DFT results

## ZnHfO3 (#29)
r2SCAN results
cell volume per atom: 11.1 Å³ per atom

## Cd3TeO5 (#2)
r2SCAN+rVV10 results
cell volume per atom: 14.2 Å³ per atom

## LiMn2Al (#216)
r2SCAN results
cell volume per atom: 14.0 Å³ per atom

## LaAuRuO4 (#11)
r2SCAN results
cell volume per atom: 14.7 Å³ per atom

## CaTa3O6 (#71)
r2SCANh results
cell volume per atom: 12.0 Å³ per atom

## Ti3AlP4 (#164)
r2SCAN+rVV10 results
cell volume per atom: 15.7 Å³ per atom

## LiMnOs3 (#12)
r2SCAN results
cell volume per atom: 14.6 Å³ per atom

## cubic silver metaniobate
r2SCAN results
cell volume per atom: 12.4 Å³ per atom
experiment: AgNbO3 (Pbcm): volume = 12.15 Å³/atom (292 K, diffraction)

## YIr2O6 (#162)
r2SCAN results
cell volume per atom: 12.5 Å³ per atom

## Ge2TaO6 (#15)
r2SCAN results
cell volume per atom: 10.8 Å³ per atom

## BaGe2NbN5 (#14)
r2SCAN results
cell volume per atom: 15.5 Å³ per atom

## Si(CN)F3 (#160)
r2SCAN+D4 results
cell volume per atom: 14.9 Å³ per atom

## holmium vanadate (HoVO4) (#125)
r2SCAN results
cell volume per atom: 11.5 Å³ per atom
experiment: HoVO4 (I41/amd): volume = 12.98 Å³/atom (diffraction)

## NaCaSb (#62)
r2SCAN results
cell volume per atom: 31.5 Å³ per atom

## SbS2F6 (#2)
r2SCAN+rVV10 results
cell volume per atom: 15.0 Å³ per atom

## Sc2CF2 (#164)
r2SCAN+rVV10 results
cell volume per atom: 12.1 Å³ per atom

## Al2BN3 (#4)
r2SCAN results
cell volume per atom: 9.5 Å³ per atom

## Sr3ScInSb4 (#58)
r2SCAN results
cell volume per atom: 33.5 Å³ per atom

## ordered W0.5Mo0.5S4 (#2)
r2SCAN+D4 results
cell volume per atom: 22.6 Å³ per atom

## Nb3Sb (Pm-3n)
r2SCAN results
cell volume per atom: 18.4 Å³ per atom
experiment: volume = 18.24 Å³/atom (diffraction)

## NaV3O6 (P21/c)
r2SCAN results
cell volume per atom: 10.3 Å³ per atom

## LaHfO2(AsO4) (Pbcn)
r2SCAN+rVV10 results
cell volume per atom: 12.8 Å³ per atom

## ZnRh2SiS6 (#4)
r2SCAN+rVV10 results
cell volume per atom: 18.1 Å³ per atom

## ZrNb2N2 (#194)
PBEsol results
cell volume per atom: 12.7 Å³ per atom

## MgGaAlSnAs4 (#7)
r2SCAN+rVV10 results
cell volume per atom: 24.9 Å³ per atom

## MgHfZn2 (#63)
r2SCAN results
cell volume per atom: 18.0 Å³ per atom

## La3As4 (#8)
r2SCAN+rVV10 results
cell volume per atom: 28.7 Å³ per atom

## Y5Pt2Bi (I4/mcm)
r2SCAN results
cell volume per atom: 26.2 Å³ per atom

## Ga2TeF4 (Pc)
r2SCAN+rVV10 results
cell volume per atom: 16.4 Å³ per atom

## Ba3IrO5 (#100)
r2SCAN results
cell volume per atom: 18.3 Å³ per atom

## GaRuNbO6 (#13)
r2SCAN results
cell volume per atom: 10.6 Å³ per atom

## NiTi2NbN5 (#8)
r2SCAN results
cell volume per atom: 10.8 Å³ per atom